## BaSrCa2P2O (I4mm, No. 107)
TM results
computed bandgap energy: 0.8 eV

## HfAu2In (Fm-3m)
AM05 results
lowest optical phonon frequency at Γ (imaginary shown as negative): 86.11 cm-1

## VFe3 (Pm-3m, No. 221), ε = +1% along [111], all other strain components zero
r2SCAN results
remark: doubtful
total magnetic moment per atom: 1.2 μB/atom

## PtPdNi2Si2 (P3m1, No. 156)
AM05 results
remark: doubtful: it relaxed to a cell whose proportions differ from the given one's by over 8%
E_form: -0.6 eV per atom

## Sr2MnO3 (Immm, No. 71)
PBEsol results
near-Fermi-level density of states (DOS, window half-width ≈ 0.2 eV): 0.181 states/eV per atom
near-E_F spin polarization: -21.15 %
maximum site-projected spin moment: 2.722 μ_B

## NiNb2O6 (C2/m)
PET-OMat-S (machine-learned potential) results
cell volume per atom: 13 Å³ per atom
expt.: NiNb2O6 (Pbcn): volume = 11.09 Å³/atom (diffraction)

## CaGeBr4 (C2/m, No. 12)
rVV10 results
G_H: 9.70 GPa
Young's modulus E in the Hill approximation: 24.98 GPa
Voigt-Reuss-Hill Poisson ratio ν_VRH: 0.288

## Ba3Hf2O7 (I4/mmm, No. 139), (100) plane strained biaxially by +1.5%, remaining dimensions unchanged
B3PW91 results
computed bandgap energy: 5.4 eV

## CuAgHgI4 (I-4, No. 82)
rVV10 results
electron effective mass m*: 0.14 m0

## In3Ga4P6As (R3m), +3% biaxial strain in the (0001) plane
PBEsol results
remark: without LO-TO splitting
ω_max(Γ): 362 cm-1

## CdNbPt2 (P4/mmm, No. 123)
HSE06 results
cell volume per atom: 17 Å³ per atom

## W2SiC (Imm2, No. 44)
PET-MAD-S 1.6 (machine-learned potential) results
highest Γ-point phonon frequency of the simulation cell: 548.6 cm-1
energy relative to the composition-weighted average of WC and WSi in their P-6m2 forms: 400.5 meV atom⁻¹